Computed values

crystal  space group  case  method  remark  result  observed
Pb2CoZnO4  #123  -  rVV10  -  formation energy per atom -1.02 eV/atom  -
YScN2  #123  -  DFT-LDA  without LO-TO splitting  top zone-centre optical mode 541 1/cm  -
RbCuTe  #129  -  GW (G0W0 from PBE)  -  computed electronic band gap 0.68 eV  -
Na2MgZnAs2  P-4m2  -1% biaxial strain in the (001) plane  PET-MAD-S 1.6 (machine-learned potential)  without LO-TO splitting  top zone-centre optical mode 315 1/cm  -
GdNi5  #191  -  WC  -  electronic DOS in a window of about ±0.2 eV centered on the Fermi energy 1.175 states/eV per atom; spin polarisation in the vicinity of the Fermi level -4.78 %  -
NaCrP2S7  #5  (001) in-plane biaxial strain of +2.4%  PBE0  -  computed electronic band gap 3.49 eV  -
cubic PbHfO3  Pm-3m  started as Pmmm  r2SCAN meta-GGA  doubtful: it includes the strain energy of another functional's geometry  ΔE (vs. Pm-3m phase) -0.01 meV per atom  -
Ta2NbN3  #156  -  PET-OMat-S (machine-learned potential)  without LO-TO splitting  top zone-centre optical mode 666 1/cm  -
VTi3Si4  #47  -  DFT (PBE)  -  electronic DOS in a window of about ±0.2 eV centered on the Fermi energy 0.643 states/eV per atom  -
In2Al2AsSb3  #160  -  DFT (PBE)  -  formation energy per atom -0.17 eV/atom  -
WMoO4  #187  -  HSE06@PBE  -  computed electronic band gap 1.20 eV  -
cubic double perovskite Ba2MgWO6  -  uniaxial [001] strain of -1.5%  DFT (PBE)  -  computed electronic band gap 2.81 eV  -
CaAsTe3  #148  -  PBE+D3(BJ)  -  computed lowest direct band-gap energy E_dir 0.853 eV  -
corundum-type Ga2O3  -  (0001) in-plane biaxial strain of +2%  GW (G0W0 from PBE)  -  computed electronic band gap 4.03 eV  unstrained Ga2O3 (α, corundum, R-3c): band gap = 5.1 eV
CuFePt2F12  P-1  -  AM05  -  largest local magnetic moment (spin contribution) 3.903 μB  -
Hg2Be2S3Se  #156  -  SevenNet-l3i5 (machine-learned potential)  -  lowest ω_opt(Γ) (< 0 if imaginary) 23.15 1/cm  -
ScAl3O6  #164  (0001) in-plane biaxial strain of -1%  PET-MAD-S 1.6 (machine-learned potential)  -  strain energy per atom 2.852 meV per atom; mean in-plane stress σ_∥ (positive = tensile) -4.836 GPa  -
ScAlGaN3  #156  -  DFT (PBE)  -  average electron effective mass 0.47 m_e  -
W3MoO12  #38  uniaxial [100] strain of -3%  PET-MAD-S 1.6 (machine-learned potential)  -  strain energy per atom 8.251 meV per atom; applied uniaxial stress (σ > 0 for tension) -6.351 GPa  -
Y2CuMn3Ge4  Pmm2  -  DFT (PBE)  -  computed E_g sampled on the k-grid (possibly larger than the full-zone gap, set to 0 when less than 0.1 eV) 0.00 eV  -
RuCoCuAl3  Amm2  +2.4% uniaxial strain along [100]  DFT (PBE)  -  distance from Cu to its farthest first-shell neighbor 3.079 Å; mean transverse normal strain -0.846 %  -
V2WGe6  #21  -  DFT-LDA  -  formation energy per atom -0.18 eV/atom  -
ZnCd3O4  #215  (001) in-plane biaxial strain of -0.5%  HSE06+D3(BJ)-ATM  -  computed lowest direct band-gap energy E_dir 1.199 eV  unstrained ZnCd3O4 (alloy, Fm-3m): optical gap = 2.8 eV
In3GaN3As  #6  -  DFT-LDA  -  computed electronic band gap 0.00 eV  -
Ba3ZrTi2O9  #99  (001) in-plane biaxial strain of -1%  DFT (PBEsol)  -  strain energy per atom 2.309 meV per atom; mean in-plane stress σ_∥ (positive = tensile) -2.712 GPa  -
TiTa2Nb2Ru5  #123  (001) in-plane biaxial strain of +1.5%  DFT-LDA  -  electronic DOS in a window of about ±0.2 eV centered on the Fermi energy 1.023 states/eV per atom  -
NiCuAl5  #8  -  BLYP  doubtful: it includes the strain energy of another functional's geometry  formation energy per atom -0.22 eV/atom  -
GeSi2O6  #5  -  rigid-ion Morse (force field)  -  average volume per atom 13.7 A^3/atom  -
Zr2HfGeO8  #8  -  BLYP  doubtful  average electron effective mass 1.10 m_e  -
La2RuFeSi2  #115  -  TPSS  -  electronic DOS in a window of about ±0.2 eV centered on the Fermi energy 0.803 states/eV per atom  -
InAlN2  #156  (0001) in-plane biaxial strain of -1%  DFT (PBEsol)  -  lowest ω_opt(Γ) (< 0 if imaginary) 139.3 1/cm  -
HfTaO4  #119  at 12 gigapascals  DFT (PBE)  -  average volume per atom 12.3 A^3/atom  -